Calculated properties

hybrid DFT (HSE06) predicts that Ag4SbSe4 (110) (No. 12) (11.0 Å film) has a DOS near EF (about ±0.2 eV) of 0.221 states/eV per atom.
hybrid DFT (HSE06) gives Sr2RuH6 (No. 225) a calculated bandgap energy of 3.67 eV.
LAK gives Na3Ca2BiO6 (001) (No. 70) (14.9 Å film) a conduction band minimum below the vacuum level of 2.30 eV.
DFT-PBEsol predicts that a (100)-oriented slab of Ta2WMn (about 9 Å thick ({110} on the underlying cubic axes), with Cu for the outermost Mn) has a nearest-neighbor distance averaged over all atoms of 2.647 Å, a height difference Δz between the highest and lowest atoms of 6.750 Å and a separation between a replacement atom and the closest atom in the rest of the thin film of 2.658 Å.
DFT-PBEsol gives Ga replacing Mo (GaMo) in Cr3Si-type Mo3Al (1 in 24) a DOS near EF (about ±0.4 eV) of 0.505 states/eV per atom.
MN12-SX predicts that Hg replacing Al (HgAl) in CsCl-type CoAl (1 in 16) has a DOS near EF (about ±0.4 eV) of 0.123 states/eV per atom.
WC predicts that the (110) surface of Pt5Cu (C2/m) (10.7 Å film) has a DOS near EF (about ±0.2 eV) of 1.331 states/eV per atom.
hybrid DFT (HSE06) predicts that SrRh2Ga2 (100) (No. 139) (6.5 Å film) has a calculated bandgap energy of 0.00 eV.
N12-SX gives Pb4SnSSe4 (100) (No. 87) (14.3 Å film) an E_vac − E_VBM of 4.45 eV.
DFT (r2SCAN) gives P substituting for Se (site 2 of 2) in In4S3Se3 (C2) (1 in 9) a substitutional energy of 2.13 eV.
hybrid DFT (HSE06) predicts that Au5AgGa (No. 123) has a DOS near EF (about ±0.4 eV) of 0.241 states/eV per atom.
mBEEF predicts that Cu2Sb2S5 (No. 12) (remark: doubtful: it includes the strain energy of another functional's geometry) has an enthalpy of formation of -0.13 eV per atom.
hybrid DFT (HSE06) predicts that AcGaF6 (No. 166) has a lattice parameter a of 7.161 Å, a lattice parameter c of 6.961 Å, a calculated density of 6.620 g cm⁻³, a nearest-neighbor distance averaged over all atoms of 1.983 Å and a smallest interatomic separation of 1.886 Å.
DFT (r2SCAN) predicts that Si replacing As (SiAs) in ScAsTe (No. 129) (1 in 8) has a DOS near EF (about ±0.4 eV) of 0.301 states/eV per atom.
HISS gives InGaGe2Te6 (No. 149) (remark: doubtful: it includes the strain energy of another functional's geometry) a ΔE_mix vs. P-31m InGeTe3 and P-31m GaGeTe3 of 1.937 meV/atom.
HISS predicts that Lu replacing Tb (LuTb) in Ba3Tb2O5Cl2 (No. 139) (1 in 4) (remark: doubtful: the cells may be in different spin or electronic states, so their differences needn't come from the stated change) has a calculated largest gap near EF of 4.352 eV and a calculated gap between the highest occupied and lowest unoccupied levels of 4.352 eV.
DFT (LDA) predicts that the neutral Br self-interstitial (Br_i) in CsYCdBr6 (No. 149) (27-atom cell) has a net spin magnetic moment per cell of 1 Bohr magnetons and a largest atomic spin magnetic moment of 0.330 Bohr magnetons.
DFT-PBEsol predicts that Pb replacing Al (PbAl) in LiCd2AlSe4 (No. 82) (1 in 5) has a substitutional energy of 2.22 eV.
DFT (r2SCAN) predicts that HfPt6Ga (P4/mmm) has a cell volume per atom of 15.5 Å^3/atom.
DFT-PBEsol predicts that LaCeIr2Ga6 (No. 38) has a DOS near EF (about ±0.4 eV) of 1.228 states/eV per atom and a ΔE_mix vs. I4mm CeIrGa3 and I4mm LaIrGa3 of 5.417 meV/atom.
MACE-MPA-0 (machine-learned potential) gives Al2Ge2O7 (No. 14) a bulk modulus K of 113 GPa.
SOGGA gives a neutral Ag vacancy (site 1 of 7) in Ag14GaSn (Amm2) (32-atom cell, from the pure elements) (remark: doubtful: it includes the strain energy of another functional's geometry) a defect formation energy of 1.37 eV.
DFT-PBEsol gives a neutral vacant Ga site (VGa) in FeNi6Ga (No. 123) (32-atom cell) a DOS near EF (about ±0.4 eV) of 0.918 states/eV per atom, a spin polarization ratio near the Fermi energy of -35.71 %, a net spin magnetic moment per cell of 22.18 Bohr magnetons and a largest atomic spin magnetic moment of 2.809 Bohr magnetons.
hybrid DFT (HSE06) gives CaNbB4 (11-20) (No. 191) (7.7 Å film) (remark: doubtful: it includes the strain energy of another functional's geometry) a surface energy of 2.63 J/m^2.
DFT-PBEsol predicts that the (100) surface of Sc2Cu2Zn3 (C2/m) (8.3 Å film) has a DOS near EF (about ±0.2 eV) of 0.776 states/eV per atom.
PBEsol+DMFT gives Co3NiMn4 (No. 229) a largest lasting magnetic moment of any d shell in the paramagnetic regime of 3.370 Bohr magnetons and a max. instantaneous d moment of 3.566 Bohr magnetons.
DFT-PBEsol gives a (100)-oriented slab of SrMgAg (about 8 Å thick (on the ordered crystal's own axes), with Pt for the outermost Ag) (remark: doubtful) a DOS near EF (about ±0.2 eV) of 0.631 states/eV per atom.
DFT-PBEsol gives Ni3CuAl2 (101) (No. 123) (8.2 Å film) an electron work function of 4.28 eV.
r²SCAN+D3(BJ) predicts that Sn2SSe3 (No. 31) has a calculated bandgap energy of 0.89 eV.
HSE12s predicts that a neutral vacant Nb site (VNb) (site 2 of 4) in ZrTaNb4N6 (No. 156) (48-atom cell) has a DOS near EF (about ±0.4 eV) of 0.230 states/eV per atom.
DFT (r2SCAN) predicts that Cd substituting for Zn in Sc4RhNi2Zn (R-3m) (1 in 4) has a lattice parameter a of 4.554 Å, a lattice parameter c of 22.42 Å, an average distance from the dopant site to its 8 nearest neighbors of 2.881 Å and an atomic volume change ΔΩ/Ω0 of 1.278 %.
hybrid DFT (HSE06) predicts that Cd replacing Ag (CdAg) in β-AgAlO2 (1 in 8) has a calculated largest gap near EF of 1.995 eV and a calculated gap between the highest occupied and lowest unoccupied levels of 0.000 eV. Experimentally, undoped AgAlO2 (Pna21) has a band gap of 2.8 eV (powder).